DFT results

r2SCANh predicts that B20 cobalt monosilicide has a bulk modulus B0 of 260 GPa. Experiment gives it a bulk modulus of 207 GPa.
r²SCAN gives LuNi2B2C [I4/mmm] a ΔEf of -0.5 eV atom⁻¹.